DFT results

When ordered Sn0.5Ge0.25Si0.25 (Pm) (-2% strain applied along the [001] axis) is calculated with DFT-PBEsol, the E_strained − E_unstrained is 3.760 meV per atom and the tension-positive uniaxial stress is -2.156 GPa. We ran DFT-PBE on MnFeNi6 (Fm-3m) and found that its lattice constant a is 7.114 Å, its mass density is 8.540 g/cm3 and its avg. NN distance rNN is 2.515 Å. We ran MACE-MPA-0 (machine-learned potential) on Ba2TiPbO6 (Amm2) (-0.75% biaxial strain parallel to (001)) and found that its volume per atom is 15.2 Å³ per atom. As measured, unstrained HfO2 (P21/c) has a volume of 11.53 Å³/atom (diffraction). When HfO2 (Pca21) (+0.8% strain applied along the [010] axis) is calculated with PET-MAD-S 1.6+D3(BJ) (machine-learned potential), the volume per atom is 11.1 Å³ per atom. We ran DFT-PBE on BaPbZr2O6 (Pm) and found that its mh* (harmonic average over directions) is 0.699 mₑ. When ScMnNi4In2 (R-3m) (+1.5% biaxial strain parallel to (0001)) is calculated with DFT-PBE, the volume per atom is 15.0 Å³ per atom. When SnWS2Se2 (Cm) is calculated with MACE-MPA-0 (machine-learned potential) (remark: doubtful: it includes the strain energy of another functional's geometry), the formation energy per atom is -0.30 eV/atom. We ran DFT-PBEsol on InTiF4 (P-43m) and found that its computed Eg is 0.00 eV. When a sheet of WNbTe4 (biaxial in-plane strain ε = +2%) is calculated with DFT-r2SCAN (remark: doubtful), the E_strained − E_unstrained is 8.708 meV per atom. When Sr2ScNbO6 (I4/m) is calculated with DFT-HSE06, the computed lowest direct bandgap is 4.505 eV. We ran DFT-PBEsol on InAlO3 (P63/mmc) (+2% biaxial strain in the (0001) plane) and found that its mh* (harmonic average over directions) is 1.373 mₑ, its E_strained − E_unstrained is 8.343 meV per atom and its mean in-plane stress σ∥ (positive = tensile) is 5.907 GPa. We ran DFT-r2SCAN on Sc2RuFeO6 (R3) and found that its volume per atom is 11.0 Å³ per atom. We ran rev-vdW-DF2 on 2H-NbS2 (P63/mmc) (at 6 GPa) and found that its lowest optical phonon frequency at Γ (imaginary shown as negative) is 27.25 cm-1. We ran WC on Hf2TiN3 (C2/m) (-3% strain applied along the [001] axis) and found that its volume per atom is 10.7 Å³ per atom. We ran DFT-PBEsol on Li4CaCdSi2 (R-3m) and found that its formation energy per atom is -0.25 eV/atom. When hexagonal ReB2 is calculated with rSCAN, the formation energy per atom is -0.46 eV/atom.